Calculated properties

HfZrPtAl (space group #216); GGA-PBEsol; density 11.58 g/cm³; mean distance to the nearest neighbour 2.840 Å; lattice constant a 6.558 Å; mean distance from the Pt site to its 8 nearest neighbours 2.840 Å
SnTi2SiO8 (space group #35); GGA-PBEsol; density 5.063 g/cm³; mean distance to the nearest neighbour 1.869 Å; lattice constant a 6.407 Å; lattice constant b 6.408 Å; lattice constant c 5.919 Å; mean distance from the Ti site to its 6 nearest neighbours 1.960 Å
KRuSn2O6 (space group #123); GGA-PBEsol; density 6.057 g/cm³; mean distance to the nearest neighbour 2.164 Å; lattice constant a 4.015 Å; lattice constant c 8.055 Å; mean distance from the Ru site to its 12 nearest neighbours 2.691 Å
CdSiBi2 (space group #122); GGA-PBEsol; density 7.026 g/cm³; mean distance to the nearest neighbour 2.736 Å; lattice constant a 6.527 Å; lattice constant c 12.39 Å; mean distance from the Bi site to its 4 nearest neighbours 2.782 Å
Cu2GaAlO4 (space group C2/m); GGA-PBE; density 5.503 g/cm³; mean distance to the nearest neighbour 1.900 Å; lattice constant a 11.61 Å; lattice constant b 2.949 Å; lattice constant c 5.126 Å; β of the conventional cell 98.45 °
bcc elemental bismuth; r²SCAN; density 11.16 g/cm³; mean distance to the nearest neighbour 3.431 Å; lattice constant a 3.962 Å; mean distance from the Bi site to its 8 nearest neighbours 3.431 Å [measured: Bi (rhombohedral, R-3m): density = 9.78 g/cm³ (293 K)]
YNi2Ge2 (space group I4/mmm); GGA-PBEsol; density 7.475 g/cm³; mean distance to the nearest neighbour 2.481 Å; lattice constant a 4.012 Å; lattice constant c 9.703 Å; mean distance from the Y site to its 18 nearest neighbours 3.177 Å [measured: a = 4.042, c = 9.776 Å (ThCr2Si2 type)]
MnFePt6 (space group #123); GGA-PBE; density 17.68 g/cm³; mean distance to the nearest neighbour 2.758 Å; lattice constant a 3.916 Å; lattice constant c 7.844 Å; mean distance from the Pt site to its 12 nearest neighbours 2.771 Å
diindium selenide (space group #139); GGA-PBEsol; density 5.607 g/cm³; mean distance to the nearest neighbour 3.110 Å; lattice constant a 5.302 Å; mean distance from the In site to its 4 nearest neighbours 3.110 Å [measured: In2Se (phase not stated): density = 6.17 g/cm³]
W2TiGeSi5 (space group #107); GGA-PBEsol; density 8.422 g/cm³; mean distance to the nearest neighbour 2.620 Å; lattice constant a 3.206 Å; lattice constant c 24.11 Å; mean distance from the Ti site to its 10 nearest neighbours 2.678 Å
A15 Nb3Sb, -1.6% [001] uniaxial strain; GGA-PBE; density 9.086 g/cm³; mean distance to the nearest neighbour 2.702 Å; shortest distance from Nb to its first shell of neighbours 2.600 Å; longest distance from Nb to its first shell of neighbours 3.240 Å; mean transverse strain 0.392 % [measured: unstrained Nb3Sb (β-W, Pm-3n): density = 9.126 g/cm³]
Ti2MoCN2 (space group #44); GGA-PBEsol; density 6.642 g/cm³; mean distance to the nearest neighbour 2.098 Å; lattice constant a 3.005 Å; lattice constant b 4.245 Å; lattice constant c 9.082 Å; mean distance from the Mo site to its 6 nearest neighbours 2.157 Å
PdNiSi (space group #216); GGA-PBE; density 7.316 g/cm³; mean distance to the nearest neighbour 2.424 Å; lattice constant a 5.598 Å; mean distance from the Pd site to its 4 nearest neighbours 2.424 Å
VOF3 (space group P21/c); PBE+D3(BJ); density 2.953 g/cm³; mean distance to the nearest neighbour 1.713 Å; lattice constant a 4.854 Å; lattice constant b 12.52 Å; lattice constant c 4.791 Å; β of the conventional cell 106.8 ° [measured: a = 5.569, b = 5.007, c = 9.341 Å (single crystal, single-crystal X-ray diffraction, on the paper's own axes); VOF3 (phase not stated): density = 2.459 g/cm³ (293 K, pycnometry)]
MgCdZn2Se4 (space group #8); GGA-PBEsol; density 4.891 g/cm³; mean distance to the nearest neighbour 2.485 Å; lattice constant a 15.20 Å; lattice constant b 4.108 Å; lattice constant c 7.163 Å; β of the conventional cell 117.6 °
GeF2 (space group P212121); rev-vdW-DF2; density 3.888 g/cm³; mean distance to the nearest neighbour 1.908 Å; lattice constant a 4.582 Å; lattice constant b 5.185 Å; lattice constant c 7.954 Å; shortest distance from Ge to another atom 1.902 Å [measured: density = 3.64 g/cm³ (orthorhombic, 298 K), a = 4.682, b = 5.158, c = 8.312 Å (diffraction, on the paper's own axes)]
RuCo (space group Cmmm); GGA-PBE; density 10.26 g/cm³; mean distance to the nearest neighbour 2.548 Å; lattice constant a 2.732 Å; lattice constant b 4.408 Å; lattice constant c 4.301 Å; mean distance from the Co site to its 14 nearest neighbours 2.739 Å
Cs2RhCl3I3 (space group #160); GGA-PBE; density 4.041 g/cm³; mean distance to the nearest neighbour 2.800 Å; lattice constant a 7.896 Å; mean distance from the Rh site to its 6 nearest neighbours 2.529 Å
NbWO5 (space group #26); GGA-PBEsol; density 4.876 g/cm³; mean distance to the nearest neighbour 1.843 Å; lattice constant a 3.588 Å; lattice constant b 5.689 Å; lattice constant c 11.90 Å; mean distance from the Nb site to its 5 nearest neighbours 1.938 Å
CuBiF4 (space group #65); GGA-PBEsol; density 6.338 g/cm³; mean distance to the nearest neighbour 2.096 Å; lattice constant a 6.664 Å; lattice constant b 7.149 Å; lattice constant c 3.833 Å; mean distance from the Cu site to its 6 nearest neighbours 2.220 Å
Ti2Pd2AlP (space group #160); GGA-PBE; density 5.893 g/cm³; mean distance to the nearest neighbour 2.540 Å; lattice constant a 4.170 Å; lattice constant c 20.57 Å; mean distance from the Pd site to its 8 nearest neighbours 2.560 Å
CdBeSeTe (space group #156); GGA-PBE; density 5.237 g/cm³; mean distance to the nearest neighbour 2.485 Å; lattice constant a 4.123 Å; lattice constant c 7.064 Å; mean distance from the Be site to its 4 nearest neighbours 2.451 Å
WSnTe4 (space group #156); rev-vdW-DF2; density 7.892 g/cm³; mean distance to the nearest neighbour 2.883 Å; lattice constant a 3.755 Å; lattice constant c 14.01 Å; mean distance from the Te site to its 3 nearest neighbours 2.884 Å
AgSb2AlSe5 (space group #156); r2SCAN+rVV10; density 6.043 g/cm³; mean distance to the nearest neighbour 2.715 Å; lattice constant a 3.924 Å; lattice constant c 15.93 Å; mean distance from the Se site to its first shell of neighbours 2.815 Å
HfTi3Al2C2 (space group #156); r²SCAN; density 5.703 g/cm³; mean distance to the nearest neighbour 2.325 Å; lattice constant a 3.115 Å; lattice constant c 13.86 Å; mean distance from the Ti site to its 3 nearest neighbours 2.122 Å
SiSe2 (space group P-3m1); PBE+D3(BJ); density 4.918 g/cm³; mean distance to the nearest neighbour 2.466 Å; lattice constant a 3.473 Å; lattice constant c 6.012 Å; shortest distance from Si to another atom 2.466 Å [measured: SiSe2 (phase not stated): density = 3.665 g/cm³]
open-framework elemental silicon (Si24); GGA-PBE; density 2.113 g/cm³; mean distance to the nearest neighbour 2.356 Å; lattice constant a 3.857 Å; lattice constant b 10.76 Å; lattice constant c 12.76 Å; shortest distance from Si to another atom 2.351 Å [measured: density = 2.163 g/cm³ (Si24), a = 3.815, b = 10.684, c = 12.628 Å (single crystal, 100 K, single-crystal X-ray diffraction, on the paper's own axes)]
Cd2Zn3Se2Te3 (space group #8); r²SCAN; density 5.589 g/cm³; mean distance to the nearest neighbour 2.561 Å; lattice constant a 14.32 Å; lattice constant b 4.317 Å; lattice constant c 10.59 Å; β of the conventional cell 119.2 °
Hf2Ru5N7 (space group #12); GGA-PBE; density 11.02 g/cm³; mean distance to the nearest neighbour 2.120 Å; lattice constant a 9.521 Å; lattice constant b 3.207 Å; lattice constant c 9.549 Å; β of the conventional cell 96.84 °
A15 Zr3Au, (110)-plane biaxial strain: -2%; GGA-PBE; density 9.476 g/cm³; mean distance to the nearest neighbour 2.814 Å; shortest distance from Zr to its first shell of neighbours 2.706 Å; longest distance from Zr to its first shell of neighbours 3.406 Å; strain normal to the (110) plane 1.915 %
fluorite-type nickel disilicide; GGA-PBE; density 4.730 g/cm³; mean distance to the nearest neighbour 2.357 Å; lattice constant a 5.443 Å; mean distance from the Ni site to its 8 nearest neighbours 2.357 Å [measured: density = 4.83 g/cm³ (cubic, 298 K), a = 5.406 Å (cubic Fm-3m, diffraction)]
Pb4Mn4PAs3 (space group #25); GGA-PBEsol; density 9.042 g/cm³; mean distance to the nearest neighbour 2.558 Å; lattice constant a 3.726 Å; lattice constant b 4.222 Å; lattice constant c 15.23 Å; mean distance from the Pb site to its first shell of neighbours 3.347 Å